Calculations on TlBi₂ReO₈ [C2/m] with DFT-r2SCAN yield a formation energy of -1.37 eV/atom.

With DFT-r2SCAN, we obtain for Mg15Os6Sb2H36 [Pm] a formation energy of -0.41 eV/atom.

Measurements on ThNi5 (P6/mmm) find a formation enthalpy of -208.8 kJ/mol (high-temperature direct synthesis calorimetry). Calculations on CaCu5-type ThNi₅ with DFT-PBE yield a formation energy of -0.41 eV/atom.

Calculations on ZrSnGe [P4/nmm] with r2SCAN+rVV10 yield a formation energy of -0.43 eV/atom.